According to r²SCAN, tetragonal Pd9TaTi2 (P4/mmm, #123) has a volume per atom of 15 Å³ per atom.

At the r²SCAN level, rhombohedral Ir2PdRh (R-3m, #166) shows an optical dielectric constant (real part, 633 nm) of -30 and an Im(ε) at 633 nm of 30.

At the r²SCAN level, tetragonal CaCr2O8Sr (I-4m2, #119) shows a formation energy per atom of -2.5 eV atom⁻¹.

According to r²SCAN, hexagonal Al3Ge2RhZr3 (P-62m, #189) has an unscreened plasma frequency of 2.65 eV, an RMS Fermi velocity of 2.86 ×10⁵ m/s, a ρ0 × λ of 24.9 ×10⁻¹⁶ Ω m², a smallest principal plasma frequency of 1.80 eV, a highest plasma frequency ωp in any direction of 2.98 eV and a resistivity–mean free path product along the best axis of 20.3 ×10⁻¹⁶ Ω m².

According to r²SCAN+rVV10, IrTe2 (C2) has an Ir 5d orbital occupancy per atom of 8.1, an occupied Ir 5d band center relative to the Fermi level of -2.96 eV, a Te 5s orbital occupancy per atom of 1.9, an occupied Te 5s band center relative to the Fermi level of -11.72 eV, a Te 5p orbital occupancy per atom of 4.0 and an occupied Te 5p band center relative to the Fermi level of -3.61 eV.

According to r²SCAN, tetragonal BeCe2Ni3Si4 (P-4m2, #115) has a principal EFG component Vzz at the Be site of -0.26 ×10²¹ V/m², a Be-site field-gradient asymmetry parameter of 0.00, an unsigned quadrupole coupling constant (QCC) of Be of 0.335 MHz and a max. NQR freq. (Be) of 0.168 MHz.

According to r²SCAN, AuCu3-type MgPd3 has an absorption cross section per unit volume of a small sphere in water from 400 to 700 nm of 17 μm²/μm³ and an absorption cross section per unit volume of a small sphere in water from 700 to 1350 nm of 5.3 μm²/μm³.

At the r²SCAN+U+rVV10 level, monoclinic Br6Sn2V (P21/c, #14) shows a net spin moment of 0.3 Bohr magnetons per atom.

According to r²SCAN, CuMg14AlO16 (Pmmm) has a r²SCAN bandgap excluding SOC of 1.24 eV.

At the r²SCAN+rVV10 level, NiPdTe6 (R-3) shows a reflectance (λ = 450 nm) of 70 %, a reflectance (λ = 550 nm) of 73 %, a reflectance (λ = 633 nm) of 71 % and a reflectance (λ = 650 nm) of 71 %.

According to r²SCAN, monoclinic Ir3Ru3V2 (Pm, #6) has an incompressibility of 321 GPa.

At the r²SCAN+rVV10 shifted to the HSE06 gap level, orthorhombic Cl10Cs4ORu2 (Pbca, #61) shows a static index of refraction (electronic only) of 2.21, an electronic dielectric constant of 4.89, a 589 nm refractive index of 2.88, a Δn (long-wavelength limit) of 0.302, a double refraction for 589 nm light of 1.586 and a direct optical absorption onset E_onset at 1 μm⁻¹ of 1.70 eV.

According to r²SCAN, orthorhombic CoGaMnTi (Pmmm, #47) has a maximum integrated spin magnetization within an atomic sphere of 2.75 Bohr magnetons.

At the r²SCAN level, hexagonal AgPd (P-6m2, #187) shows a Pd 4d orbital occupancy per atom of 9.4, an occupied Pd 4d band center relative to the Fermi level of -2.12 eV, an Ag 4d orbital occupancy per atom of 9.9 and an occupied Ag 4d band center relative to the Fermi level of -4.43 eV.

At the r²SCAN+rVV10 shifted to the HSE06 gap level, cubic ordered Mg0.75Zn0.25Se (P-43m, #215) shows a static index of refraction (electronic only) of 2.17, an electronic dielectric constant of 4.73, a 589 nm refractive index of 2.27, an Abbe's number of 16, a direct optical absorption onset E_onset at 1 μm⁻¹ of 3.27 eV and a computed absorption edge offset above Eg of 0.02 eV.

At the r²SCAN level, SrMoMnP2 (I-4m2) shows an elastic stiffness C11 of 140 GPa, an elastic stiffness C12 of 72.4 GPa, an elastic stiffness C13 of 48.6 GPa, an elastic stiffness C33 of 98.6 GPa, an elastic stiffness C44 of 29.2 GPa and an elastic stiffness C66 of 73.2 GPa.

At the r²SCAN level, orthorhombic RuY3 (Pnma, #62) shows an unscreened Drude plasma energy of 1.88 eV, a lowest principal unscreened plasma frequency of 1.76 eV, a lowest bulk plasmon energy of 12.08 eV, an absorptance averaged over the solar spectrum in the opaque limit of 44 %, a daylight transmittance of a 10 nm film of 22 % and a spectral extent of optical hyperbolicity of 0.00 eV.

At the r²SCAN level, Fe2AlB2 (P4/mbm) shows a net spin moment of 0.6 Bohr magnetons per atom. Measurements on Fe2AlB2 (orthorhombic Fe2AlB2 type, Cmmm) find a saturation moment per atom of 0.5 μB (powder, SQUID magnetometry).

At the r²SCAN level, Ba2ZrTiS6 (R-3m) shows a distance to the convex hull of 41 meV atom⁻¹, an atomisation energy per atom of 5.22 eV atom⁻¹ and a mass per unit volume of 4.13 g/cm³.

At the HSE06 level, tetragonal Ba2F8La (I4/mmm, #139) shows a computed bandgap Eg for a single spin orientation of 9.19 eV.

According to r²SCAN, Ba3LaSb2O9 (P-3m1) has a principal EFG component Vzz at the La site of -6.19 ×10²¹ V/m², a La-site field-gradient asymmetry parameter of 0.00, an unsigned quadrupole coupling constant (QCC) of La of 30.8 MHz, a max. NQR freq. (La) of 6.61 MHz, a principal EFG component Vzz at the Sb site of -6.35 ×10²¹ V/m² and a Sb-site field-gradient asymmetry parameter of 0.00.

According to r²SCAN+rVV10, Tl2HfSb2O6 (C2/m) has an in-plane electron effective mass of 0.30 m_e, a me* (DOS) of 0.49 m_e, an effective conduction band density of states (300 K) of 8.6e+18 cm^-3, a ΔE to next CB of 1.47 eV, a hole mass of 0.58 m_e and an in-plane mh* of 0.66 m_e.

At the r²SCAN level, monoclinic Fe4GeZn (C2/m, #12) shows an unsigned quadrupole coupling constant (QCC) of Ge of 29.5 MHz and a max. NQR freq. (Ge) of 4.92 MHz.

At the r²SCAN level, tetragonal Al7Ca2Cu (P-4m2, #115) shows a Bader volume averaged over Ca sites of 14.7 Å³, a Bader volume averaged over Cu sites of 22.1 Å³ and a Bader volume averaged over Al sites of 21.0 Å³.